Calculated properties

Calculations on NbAl3Li4O8 (space group P6_3/mmc) with r2SCAN meta-GGA yield a cell volume per atom of 8.4 Å3/atom.
With SCAN, we obtain for barium yttrium oxide (BaY2O4) (space group Pnma) a cell volume per atom of 15.5 Å3/atom.
With r2SCAN meta-GGA, we obtain for AuZn2TlTe4 (space group I-42m) a cell volume per atom of 31.5 Å3/atom.
Calculations on In3AgRbCsTe6 (space group C2/c) with r2SCAN meta-GGA yield a cell volume per atom of 40.2 Å3/atom.
With HSE06 hybrid DFT, we obtain for HfCeSbO6 (space group P312) a cell volume per atom of 14.2 Å3/atom.
With r2SCAN meta-GGA, we obtain for Tc3O8 (space group P4/mmm) a cell volume per atom of 14.7 Å3/atom.
With r2SCAN meta-GGA, we obtain for Ta3VC4 (space group Cmmm) a cell volume per atom of 10.7 Å3/atom.
Calculations on AlAgK2SbAs (space group C2/m) with r2SCAN meta-GGA yield a cell volume per atom of 27.7 Å3/atom.
Calculations on TaZn5 (space group Cmmm) with r2SCAN meta-GGA yield a cell volume per atom of 14.6 Å3/atom.
Calculations on Li2Ti5N6 (space group R-3m) with GGA-PBEsol yield a cell volume per atom of 9.0 Å3/atom.
With r2SCAN meta-GGA, we obtain for TaNaTe2 (space group P6_3/mmc) a cell volume per atom of 25.2 Å3/atom.
With r2SCAN meta-GGA, we obtain for Cu15O8 (space group R-3m) a cell volume per atom of 12.7 Å3/atom.
Calculations on ilmenite silver antimonate with r2SCAN meta-GGA yield a cell volume per atom of 13.8 Å3/atom. In experiments on AgSbO3 (Fd-3m), the volume is 13.44 Å³/atom (298 K, diffraction).
With r2SCAN meta-GGA, we obtain for Al4Ir (space group C2/m) a cell volume per atom of 16.8 Å3/atom.
With vdW-DF3-opt2, we obtain for La2Ge3Te5Se5 (space group Pmn2_1) a cell volume per atom of 27.6 Å3/atom.
With r2SCAN meta-GGA, we obtain for WCu2Te4 (space group I-42m) a cell volume per atom of 29.3 Å3/atom.
With r2SCAN meta-GGA, we obtain for NiGeSe (space group P2_13) a cell volume per atom of 16.3 Å3/atom.
Calculations on SiO4S (space group I-4) with r²SCAN+rVV10 yield a cell volume per atom of 14.3 Å3/atom.
With r2SCAN meta-GGA, we obtain for manganese distannide (MnSn2) (space group I4/mcm) a cell volume per atom of 21.1 Å3/atom. Measurements on it find a volume of 20.13 Å³/atom (diffraction).
Calculations on InGeSe (space group R-3m) with r2SCAN meta-GGA yield a cell volume per atom of 28.2 Å3/atom.
With r²SCAN+rVV10, we obtain for VTaBaO6 (space group Pmc2_1) a cell volume per atom of 12.9 Å3/atom.
Calculations on AlCdAsTe (space group R3m) with HSE06 hybrid DFT yield a cell volume per atom of 28.3 Å3/atom.
Calculations on BeYSi2 (space group Cmcm) with r²SCAN+rVV10 yield a cell volume per atom of 16.3 Å3/atom.
With r2SCAN meta-GGA, we obtain for BiHg2Ca2Na2K2SbAs2 (space group Pmn2_1) a cell volume per atom of 28.1 Å3/atom.
With vdW-DF-cx, we obtain for Bi2SbS3 (space group P-3m1) a cell volume per atom of 26.3 Å3/atom.
With rev-vdW-DF2, we obtain for Al2Ir (space group Fm-3m) a cell volume per atom of 16.9 Å3/atom.
With r²SCAN+rVV10, we obtain for CdPb2GeTe4 (space group R-3m) a cell volume per atom of 30.4 Å3/atom.
With r2SCAN meta-GGA, we obtain for BeSi5C4N2 (space group P-4m2) a cell volume per atom of 9.6 Å3/atom.
With r²SCAN+rVV10, we obtain for BiGeTe3 (space group P-31m) a cell volume per atom of 34.0 Å3/atom.
Calculations on Na2YO2 (space group P-3m1) with r²SCAN+rVV10 yield a cell volume per atom of 17.6 Å3/atom.
Calculations on Pd3TeO6 (space group C2/m) with r2SCAN meta-GGA yield a cell volume per atom of 12.7 Å3/atom.
With r²SCAN+U, we obtain for Mn2PdO6 (space group Pnnm) a cell volume per atom of 9.6 Å3/atom.